Calculated properties

Formula  Symmetry  Case  Functional  Remark  Result  experiment
K2Li4BiAs  Pmm2  -  DFT (PBEsol)  -  electron effective mass 0.14 m0  -
triclinic LiAgIn2Se3Te  P1  -  r2SCAN meta-GGA  doubtful  static dielectric constant κ 9.8  -
monoclinic Hf2SnS4Se2  Cm  -  rVV10  -  V/N 24.5 Å³ per atom  -
tetragonal ordered Mg0.5Hg0.5S  I-42d  -  TPSS  -  reciprocal of the direction-averaged inverse hole effective mass 0.534 m0  -
tetragonal ordered Ba0.5Ca0.5Eu2  P4/mmm  -  SevenNet-0 (machine-learned potential)  -  B_0 13 GPa  -
RhNiZn2  P4/mmm  -  DFT (PBEsol)  -  Debye temperature Θ_D from the average sound velocity 407.6 K  -
Y3LuB4  Cm  -0.8% biaxial strain in the (001) plane  r²SCAN+SOC  -  calculated band-gap energy 0.00 eV  -
tetragonal SrAuBi  I4_1md  -  HSE06 hybrid DFT  -  formation energy from the elements -0.73 eV atom⁻¹  -
trigonal Pt7Ni2  P-31m  (11-20)-plane biaxial strain: +1.6%  r2SCAN meta-GGA  -  lowest q = 0 optical phonon frequency ν_opt (minus sign if imaginary) 57.11 cm^-1  -
monoclinic Li2CdSiSe2STe  Cm  -  r2SCAN meta-GGA  -  static dielectric constant κ 8.4  -
WRuCoPt  Pmmm  -  MS-B86bl  -  density of electronic states g(E) within roughly 0.2 eV on either side of the Fermi level 0.519 states/eV per atom; average Fermi velocity 4.106 10⁵ m/s; spin polarization around the Fermi energy 12.93 %; maximum spin magnetic moment on a single atom 1.203 μ_B  -
rhombohedral Zn2Ga2O5  R3m  -  r²SCAN+D4  -  electron effective mass 0.23 m0  -
tetragonal CsK4CuO2Se  P4/mmm  -  DFT (PBEsol)  -  B_0 26 GPa  -
half-Heusler NbIrGe  F-43m  +1.5% uniaxial deformation along [111]  PET-OMat-S (machine-learned potential)  -  V/N 18.4 Å³ per atom  unstrained NbIrGe (Pnma): volume = 15.52 Å³/atom (diffraction)
CsKRb2Mg4P4  I4mm  -  r²SCAN+D3(BJ)-ATM+SOC  -  formation energy from the elements -0.80 eV atom⁻¹  -
tetragonal CuIn2  I4/mcm  using the AuIn2 cell parameters  HSE06 hybrid DFT  -  density of electronic states g(E) within roughly 0.2 eV on either side of the Fermi level 0.358 states/eV per atom  -
triclinic Sc4LaBi3O12  P1  -  r2SCAN meta-GGA  doubtful  electron effective mass 0.77 m0  -
monoclinic Ba4AsSbBr2  P2/m  -  PET-MAD-S 1.6 (machine-learned potential)  -  Debye temperature Θ_D from the average sound velocity 171.8 K  -
rhombohedral SrPdF6  R-3  -  DFT (PBEsol)  -  formation energy from the elements -2.33 eV atom⁻¹  -
triclinic GaCl2I  P-1  pressure: 0.5 GPa  r²SCAN+D3(BJ)  without LO-TO splitting  maximum zone-center phonon frequency (no LO-TO splitting) 420 cm^-1  -
orthorhombic RuCu  Pmma  -  PBEsol+SOC  doubtful  density of electronic states g(E) within roughly 0.2 eV on either side of the Fermi level 0.947 states/eV per atom  -
tetragonal AuGaTe2  I-42d  +2.4% uniaxial deformation along [110]  r²SCAN0  -  E_strained − E_unstrained 3.413 meV atom⁻¹; uniaxial stress (tension positive) 1.538 GPa  -
orthorhombic ordered Cd0.2Zn0.8S0.2Te0.8  Imm2  -  DFT (PBEsol)  -  electron effective mass 0.09 m0  -
Mn2NiPt9  P-3m1  +2.4% biaxial strain in the (0001) plane, other dimensions held  DFT (PBEsol)  -  lowest q = 0 optical phonon frequency ν_opt (minus sign if imaginary) 71.19 cm^-1  -